{"compound": "ScNaInHg", "space_group": "P4/nmm", "method": "PET-OMat-S (machine-learned potential)", "lowest optical-branch frequency at the BZ center (negative for an imaginary mode) [cm^-1]": 38.46}
{"compound": "NbSi", "space_group": "Cmmm", "method": "LDA+SOC", "mean density of states in a window of roughly ±0.2 eV centred on E_F [states/eV per atom]": 0.531}
{"compound": "ordered Sn0.5Si0.5HfO4", "space_group": "Immm", "method": "MACE-MPA-0 (machine-learned potential)", "bulk modulus K [GPa]": 197}
{"compound": "PdAu", "space_group": "Pm-3m", "system": "on the lattice of PdCu", "method": "PBEsol", "bulk modulus K [GPa]": 486}
{"compound": "Li2BiNbO6", "space_group": "R-3", "method": "HSE06", "computed band gap E_g [eV]": 2.51}
{"compound": "Na2Pd3Ni3Ge4", "space_group": "P6/mmm", "system": "-0.5% uniaxial strain along [0001]", "method": "PBE", "mean density of states in a window of roughly ±0.4 eV centred on E_F [states/eV per atom]": 0.381, "total energy per atom referenced to zero strain [meV per atom]": 0.153, "axial stress under uniaxial loading (tensile positive) [GPa]": -0.678}
{"compound": "Li2CaI4", "space_group": "P-42m", "method": "PBE", "effective mass of electrons [m0]": 0.41}
{"compound": "SnCdO2", "space_group": "Cmc21", "method": "rev-vdW-DF2", "effective mass of electrons [m0]": 0.24}
{"compound": "Co5Pd2", "space_group": "C2/m", "system": "+3% biaxial strain in the (100) plane", "method": "PBEsol", "longest Co–neighbour distance in the first coordination sphere [Å]": 2.895, "(100) out-of-plane strain [%]": -2.219}
{"compound": "NbSi3C2Ge2", "space_group": "P3m1", "method": "rev-vdW-DF2", "E_f [eV per atom]": 0.18}
{"compound": "CoNiAs2", "space_group": "P-3m1", "system": "-2.4% uniaxial strain along [11-20]", "method": "PBE", "lowest optical-branch frequency at the BZ center (negative for an imaginary mode) [cm^-1]": 111.2}
{"compound": "Pd5B", "space_group": "I4/mmm", "system": "+2.4% uniaxial strain along [110]", "method": "WC", "computed band gap E_g [eV]": 0.00}
{"compound": "Pt2SSe2Te", "space_group": "P3m1", "method": "rev-vdW-DF2", "mean density of states in a window of roughly ±0.2 eV centred on E_F [states/eV per atom]": 0.613}
{"compound": "Ga3P2As", "space_group": "P3m1", "method": "PBE", "lowest optical-branch frequency at the BZ center (negative for an imaginary mode) [cm^-1]": 62.15}
{"compound": "MnCdTe2", "space_group": "R3m", "method": "PBEsol", "remark": "not the ground state", "mean atomic volume [A^3/atom]": 32.3}
{"compound": "NiO", "space_group": "R-3m", "system": "-1.5% uniaxial strain along [11-20]", "method": "rigid-ion Morse (force field)", "mean atomic volume [A^3/atom]": 9.1, "experiment": "unstrained NiO (Fm-3m): volume 9.12 Å³/atom (diffraction)"}
{"compound": "Li2AgIn", "space_group": "Fm-3m", "method": "PBEsol", "computed band gap E_g [eV]": 0.00}
{"compound": "GaAl2As3", "space_group": "P3m1", "method": "PET-MAD-S 1.6 (machine-learned potential)", "G_VRH [GPa]": 39.92, "E_VRH [GPa]": 100.0}
{"compound": "PdNiSi2", "space_group": "Pmn21", "system": "+1% biaxial strain in the (100) plane", "method": "SevenNet-l3i5 (machine-learned potential)", "mean atomic volume [A^3/atom]": 13.7}
{"compound": "Nb9Ni4Ge", "space_group": "I4/mcm", "method": "PBE", "unit-cell edge length a [Å]": 13.23, "c-axis lattice parameter [Å]": 5.073}
{"compound": "cubic K3Sb", "system": "on the lattice of K3Bi", "method": "GW (G0W0@PBEsol)", "computed band gap E_g [eV]": 1.26, "experiment": "K3Sb (cubic, Fm-3m): band gap 1.4 eV (p-type photocathode)"}
{"compound": "Ba2ZrSnO6", "space_group": "P4/mmm", "method": "r2SCAN", "remark": "doubtful", "m_h* (harmonic average over directions) [m0]": 1.215}
{"compound": "AlB5N6", "space_group": "P-62m", "system": "at 1.5 GPa", "method": "PBE+D3(BJ)", "effective mass of electrons [m0]": 0.91}
{"compound": "Sr2TiRuO6", "space_group": "P4/mmm", "method": "PBEsol", "remark": "doubtful: it includes the strain energy of another functional's geometry", "E_f [eV per atom]": -2.60}